DFT results

C₈H₈AgN₃O₃ (space group P-1) / r2SCAN+rVV10 / mh at 5° to [001]: 1.2 m_e / hole mass mh at 14 degrees from [1−10]: 6.5 m_e / hole mass mh at 22 degrees from [110]: 17 m_e
Pr₂Zr₂O₅Se₂ (space group I4/mmm) / DFT (r2SCAN) / hole effective mass mh* in the (001) plane: 0.42 m_e
Li₂Nb₂SeS₃ (space group P3m1) / DFT (r2SCAN) / hole effective mass mh* in the (001) plane: 0.58 m_e / hole effective mass along c: 0.69 m_e
CaCr(CO3)2 (space group P-1) / r2SCAN+U / hole effective mass mh* at 17° from the b* axis: 26 m_e
Sr₂MnMoO₆ (space group P1) / r2SCAN+U / hole mass mh at 2 degrees from [1−10]: 1.1 m_e / hole mass mh at 3 degrees from [11−1]: 3.4 m_e
Na₄NiPd₃O₈ (space group C2/m) / r2SCAN+U / hole effective mass at 26° from the normal to the ab plane: 1.3 m_e / b-axis hole effective mass: 4.1 m_e
NaAgAl₂S₄ (space group I-42m) / DFT (r2SCAN) / hole effective mass mh* in the (001) plane: 1.2 m_e / hole effective mass along c: 8.8 m_e
TlPbVBr₆ (space group P312) / r2SCAN+U+rVV10 / hole effective mass mh* in the (001) plane: 4.9 m_e / hole effective mass along c: 2.2 m_e
KLaTe₂ (space group R-3m) / r2SCAN+rVV10 / hole effective mass mh* in the (001) plane: 0.61 m_e / hole effective mass along c: 2.3 m_e
FePdCl₆ (space group C2/c) / r2SCAN+U+rVV10 / hole mass mh at 21 degrees from [10−1]: 17 m_e / hole mass mh at 13 degrees from [101]: 24 m_e / b-axis hole effective mass: 33 m_e
Ca₃In₂O₆ (space group Pmc2₁) / DFT (r2SCAN) / a-axis hole mass mh,a: 1.4 m_e
Ca₅Al₂Si₂N₈ (space group Pbcn) / DFT (r2SCAN) / b-axis hole effective mass: 0.74 m_e / a-axis hole mass mh,a: 1.9 m_e / hole effective mass along c: 7.6 m_e
Sr₂AmTaO₆ (space group P2₁/c) / DFT (r2SCAN) / b-axis hole effective mass: 4.3 m_e / hole mass mh at 4 degrees from [10−1]: 6.6 m_e / effective hole mass along a direction tilted 23° from the normal to the b–c plane: 8.7 m_e
VS₂ (space group P-6m2) / r2SCAN+rVV10 / hole effective mass mh* in the (001) plane: 2.5 m_e / hole effective mass along c: 0.82 m_e
Tl3InO3 (space group P21/m) / r2SCAN+rVV10 / b-axis hole effective mass: 0.47 m_e / hole mass 2° off the a-axis: 0.67 m_e / hole effective mass at 2° from the normal to the ab plane: 1.4 m_e
C13H12ClN3O3 (space group Cc) / r2SCAN+rVV10 / b-axis hole effective mass: 1.3 m_e
CsNaB₂Cl₈ (space group P-3) / r2SCAN+rVV10 / hole effective mass mh* in the (001) plane: 6.2 m_e / hole effective mass along c: 4.5 m_e
Fr₂Li₃GaO₄ (space group Ibam) / DFT (r2SCAN) / hole effective mass along c: 3.6 m_e / b-axis hole effective mass: 5.8 m_e / a-axis hole mass mh,a: 6.1 m_e
POBr3 (space group Pnma) / r2SCAN+rVV10 / b-axis hole effective mass: 1.1 m_e / hole effective mass along c: 4.3 m_e / a-axis hole mass mh,a: 9.9 m_e
CsKPtSe₂ (space group Imm2) / r2SCAN+rVV10 / a-axis hole mass mh,a: 0.87 m_e / b-axis hole effective mass: 0.96 m_e / hole effective mass along c: 3.6 m_e
NASICON-type AgHf₂(PO₄)₃ / DFT (r2SCAN) / hole effective mass mh* in the (001) plane: 6.5 m_e / hole effective mass along c: 2.7 m_e
Ca2PI (space group R-3m) / r2SCAN+rVV10 / hole effective mass mh* in the (001) plane: 1.7 m_e / hole effective mass along c: 2.7 m_e
Ba(SH)I (space group P6₃mc) / r2SCAN+rVV10 / hole effective mass mh* in the (001) plane: 5.3 m_e / hole effective mass along c: 2.5 m_e
FrNa₂TaSe₄ (space group I-42m) / r2SCAN+rVV10 / hole effective mass mh* in the (001) plane: 1.9 m_e / hole effective mass along c: 2.5 m_e
Ce₄N₂Se₃ (space group Pnma) / DFT (r2SCAN) / a-axis hole mass mh,a: 40 m_e
TmBi2O4I (space group P4/mmm) / DFT (r2SCAN) / hole effective mass mh* in the (001) plane: 0.48 m_e
CsSc(SO₄)₂ (space group P-3m1) / DFT (r2SCAN) / hole effective mass mh* in the (001) plane: 4.4 m_e / hole effective mass along c: 11 m_e
(HNO₃)(XeF₂) (space group Pnma) / r2SCAN+rVV10 / a-axis hole mass mh,a: 5.5 m_e / hole effective mass along c: 31 m_e / b-axis hole effective mass: 33 m_e
CsReBrCl₃ (space group Ama2) / r2SCAN+rVV10 / a-axis hole mass mh,a: 24 m_e
Tl₄YCl₇ (space group C2/m) / r2SCAN+rVV10 / b-axis hole effective mass: 0.95 m_e / hole mass mh at 27 degrees from [101]: 1.9 m_e / hole mass mh at 24 degrees from [10−1]: 4.2 m_e
AuS2Cl2 (space group P-1) / r2SCAN+rVV10 / hole mass mh at 14 degrees from [011]: 0.33 m_e / hole mass mh at 22 degrees from [1−11]: 2.9 m_e / effective hole mass along a direction tilted 12° from the normal to the b–c plane: 4.3 m_e
delafossite CuAlO2 (space group R-3m) / DFT (r2SCAN) / hole effective mass mh* in the (001) plane: 1.9 m_e / hole effective mass along c: 5.6 m_e [experimental value: hole mass 0.6 m_e (delafossite 3R, single crystal, in the basal plane, 300 K, ARPES)]